DFT results

[HSE] orthorhombic GaAl5P3Sb3 (No. 25), neutral Vac_Al (next to 4 P), 24-atom supercell, elemental reference states (remark: doubtful: it includes the strain energy of another functional's geometry): formation energy = 5.1 eV
[r²SCAN] tetragonal Mg2CuInS4 (No. 121), Ag_Cu, site fraction 1/4: lattice constant a = 5.652 Å, lattice constant c = 11.19 Å, mean distance from the doped site to its 4 nearest neighbours = 2.532 Å, change in volume per atom = 1.850 %
[GGA-PBEsol] tetragonal FePt4Ni3 (No. 139), (100) surface plane, 9.5 Å slab: work function = 5.3 eV
[r²SCAN+rVV10+SOC] tetragonal CaNi4Sn2 (No. 140), (101) surface plane, 5.4 Å slab (remark: doubtful: it includes the strain energy of another functional's geometry): surface energy = 1.5 J/m²
[PET-OMAD-S (machine-learned potential)] trigonal palladium silicide (Pd2Si) (No. 157), Na_Si (site 2 of 2), site fraction 1/9: substitution energy = 2.0 eV
[PET-MAD-S 1.6+D3(BJ) (machine-learned potential)] orthorhombic ZnHg2SSe2 (No. 36): volume = 25 Å³ per atom
[r²SCAN] tetragonal TiRu5Si4 (No. 123), Zn_Si (site 2 of 2), site fraction 1/16: density of states within about 0.4 eV of the Fermi level = 0.221 states/eV per atom
[MS-PBEl] orthorhombic Ca2Al7Ga (No. 21) (remark: doubtful: it includes the strain energy of another functional's geometry): energy of mixing from CaAl4 and CaGa4 in the I4/mmm structure = 8.921 meV/atom
[HSE] monoclinic Y2Sc5N7 (No. 12), (001) surface plane, 14.3 Å slab: calculated band gap = 1.2 eV
[r²SCAN] RuCu, (11-20) slab, ≈8-Å-thick layer: work function = 4.5 eV
[GGA-PBEsol] MnFe2Co (P-6m2), (11-20) surface, 6.1 Å film (remark: doubtful): work function = 4.3 eV
[HSE] Si (P21/m), (110) surface, 9.7 Å film, hydrogen-capped: distance between the film's outermost nuclei other than H = 7.665 Å, shortest distance between two atoms other than H = 2.296 Å
[GGA-PBEsol] Ag3AsO4 (P-43n), Zn substituting for As, 1 in 4: density of states within about 0.4 eV of the Fermi level = 0.476 states/eV per atom
[HSE] tetragonal MgAg2SiTe4 (No. 121), (100) surface plane, 12.6 Å slab: electron affinity = 4.6 eV
[r²SCAN] cubic Ba2FeBiO6 (No. 225), (110) surface plane, 11.7 Å slab (remark: not the ground state): net magnetic moment = 0.3 μB per atom
[r²SCAN] tetragonal CaMg2Pd9 (No. 123), Zn_Mg, site fraction 1/4: density of states within about 0.4 eV of the Fermi level = 0.782 states/eV per atom
[TM] trigonal ZrNb3Al2C2 (No. 156), (11-20) surface plane, 7.8 Å slab: work function = 3.4 eV
[optB88-vdW] tetragonal Mg4CuZn (No. 97), (100) surface plane, 9.8 Å slab (remark: doubtful): density of states within about 0.2 eV of the Fermi level = 0.484 states/eV per atom
[r²SCAN] VNi3, (10-10) slab, ≈8-Å-thick layer: density of states within about 0.2 eV of the Fermi level = 0.685 states/eV per atom
[HSEsol] monoclinic BaW2O6 (No. 12): calculated widest gap near the Fermi level = 2.442 eV, calculated gap between filled and empty levels = 2.442 eV
[MGGAC] D03 Fe3Ge, (110) surface plane, 8.0 Å slab: density of states within about 0.2 eV of the Fermi level = 0.691 states/eV per atom, spin polarisation near the Fermi level = -39.20 %, largest spin moment on one atom = 2.964 μB
[r²SCAN] rhombohedral Co3Cu4 (No. 166), Ni_Co (site 2 of 2), doped with 16.7% nickel: density of states within about 0.4 eV of the Fermi level = 0.599 states/eV per atom, spin polarisation near the Fermi level = -50.71 %, net spin moment of the cell = 9.311 μB, largest spin moment on one atom = 1.911 μB
[r²SCAN] rhombohedral Y2Pt6P (No. 166), (0001) surface plane, 22.7 Å slab: work function = 4.7 eV
[optB86b-vdW] cubic TaPtAl (No. 216), neutral Pt_Ta, 24-atom simulation cell: calculated gap between filled and empty levels = 0.000 eV
[r²SCAN] full-Heusler MnCo2Al: density of states within about 0.4 eV of the Fermi level = 0.740 states/eV per atom, spin polarisation near the Fermi level = 24.57 %, largest spin moment on one atom = 2.919 μB
[HISS] geikielite (magnesium titanate), (10-11) surface plane, 16.7 Å slab: calculated smallest direct gap = 5.966 eV [experimental value: bulk MgTiO3 (geikielite, R-3): band gap 3.7 eV]
[r²SCAN] Y3Si, (010) film, about 14 Å thick, with Sc for the outermost Y: work function = 3.1 eV
[v2-sregTM] WMoC (P-3m1): density of states within about 0.2 eV of the Fermi level = 0.486 states/eV per atom
[PET-OMAD-S (machine-learned potential)] B2 ScPt (No. 221): volume = 17 Å³ per atom [experimental value: volume 17.48 Å³/atom (diffraction)]
[r²SCAN] orthorhombic yttrium nickelate, (100) surface plane, 8.2 Å slab: electron affinity = 5.7 eV
[Stillinger-Weber (force field)] orthorhombic HgZnS2 (No. 31): volume = 22 Å³ per atom
[r²SCAN] rhombohedral BaNi3 (No. 166): volume = 19 Å³ per atom